Simulation summary

ordered In0.75Ga0.25Sb in R3m, +0.75% strain applied along the [0001] axis by GGA-PBE → a 4.620 angstrom, c-axis lattice parameter 91.06 angstrom, ρ 5.336 g/cm³, mean distance to the closest neighbouring atom 2.814 angstrom, minimum distance from In to its nearest neighbors 2.849 angstrom, maximum first-shell In–neighbour separation r_max 2.881 angstrom
ZrSnH2 in Pmm2 by GGA-PBE → ρ 5.760 g/cm³, mean distance to the closest neighbouring atom 2.016 angstrom, a 3.321 angstrom, cell parameter along the b axis 3.364 angstrom, c-axis lattice parameter 16.41 angstrom, average nearest-neighbor distance at the 4-coordinate Sn site 2.371 angstrom
zinc-blende cadmium sulphide in F-43m, -0.75% strain applied along the [111] axis by PET-OMat-S (machine-learned potential) → V/N 26.1 Å³/atom; vs lab value: unstrained CdS (F-43m): volume 24.81 Å³/atom (diffraction)
A-gadolinia by GGA-PBEsol → ρ 8.675 g/cm³, mean distance to the closest neighbouring atom 2.299 angstrom, a 3.705 angstrom, c-axis lattice parameter 5.836 angstrom, minimum pair distance r_min around Gd sites 2.229 angstrom; vs lab value: Gd2O3 (phase not stated): density 7.41 g/cm³ (theoretical (fully dense))
MnFePtPd in Pmmm by PET-OMat-S (machine-learned potential) (remark: not the ground state) → V/N 14.4 Å³/atom
ordered ReS1.5Te0.5 in P3m1 by PET-OMat-S (machine-learned potential) (remark: doubtful: it includes the strain energy of another functional's geometry) → formation energy -0.13 eV atom⁻¹
ordered Mg0.5Zn0.5O in P-6m2, biaxially strained by -1.5% in the (10-10) plane by GW (G₀W₀@LDA) → calculated lowest direct band-gap energy E_dir 4.143 eV; vs lab value: Mg0.5Zn0.5O (alloy, P63mc): band gap 4.5 eV (film)
NbAg in Pmma by r²SCAN → electronic density of states near the Fermi level (within about 0.2 eV) 0.580 states/eV per atom, Fermi-surface average of vF 4.738 10⁵ m/s
HfGeSi4N8 in Pm by GGA-PBEsol → formation energy -0.99 eV atom⁻¹
Fe5Ni in Cmmm by EAM (force field) → V/N 11.5 Å³/atom
SiSn2GeO8 in Cmm2 by SevenNet-0 (machine-learned potential) → Hill-averaged shear modulus GH 105.2 GPa, aggregate Young's modulus Y (VRH) 267.1 GPa, ν (Hill average) 0.269, polycrystalline P-wave velocity 7.416 km s⁻¹, aggregate shear-wave velocity VS 4.170 km s⁻¹, elastic Debye temperature θD 627.7 K
GdNi2B2 in C2/c by PBE+U → V/N 12.4 Å³/atom
In2GaAlS6 in P-6m2, under 0.5 GPa pressure by HSE06@PBE → calculated lowest direct band-gap energy E_dir 1.247 eV
YGdO3 in P3m1, +2% strain applied along the [1-100] axis by GGA-PBEsol → average transverse strain -0.809 %
ordered Hf0.25Ti0.75O2 in Immm, biaxially strained by +1.5% in the (001) plane by PET-OMat-S (machine-learned potential) → total energy per atom referenced to zero strain 8.711 meV per atom, mean in-plane normal stress in the tension-positive convention 8.052 GPa
ordered ZnS0.5Se0.5 in P-4m2, biaxially strained by +2.4% in the (110) plane by PBEsol+U → lowest zone-centre optic mode frequency (negative when imaginary) 79.49 cm-1
rhombohedral antimony, biaxially strained by -3% in the (10-10) plane by vdW-DF-C09 (remark: doubtful: this method may have relaxed the cell to another structure than the given one) → electronic density of states near the Fermi level (within about 0.2 eV) 0.102 states/eV per atom, total energy per atom referenced to zero strain 4.624 meV per atom, mean in-plane normal stress in the tension-positive convention -1.134 GPa
ordered Sn0.5Si0.5C4 in P1, 60% unlike-species pairs, P1 ordering by r²SCAN (remark: doubtful: it includes the strain energy of another functional's geometry) → formation energy 0.80 eV atom⁻¹
Cd3SSeTe in P3m1 by PET-OMat-S (machine-learned potential) → V/N 30.6 Å³/atom
thallium(I) bromide, sheet by LDA → calculated E_gap 2.93 eV
Mn6IrNiN2 in Fm-3m by PW91 → electronic density of states near the Fermi level (within about 0.2 eV) 0.912 states/eV per atom, DOS spin polarization near EF 42.02 %, highest spin moment of any atom 2.904 μ_B
SnPb3Ge4 in P-43m by r²SCAN → V/N 31.3 Å³/atom
Mg3ZnO4 in C2/m, +0.5% biaxial strain in the (001) plane by rigid-ion Morse (force field) → V/N 9.5 Å³/atom
ordered Sn0.5Ge0.5Se in Pmc21 by HSE06@PBE → calculated lowest direct band-gap energy E_dir 1.429 eV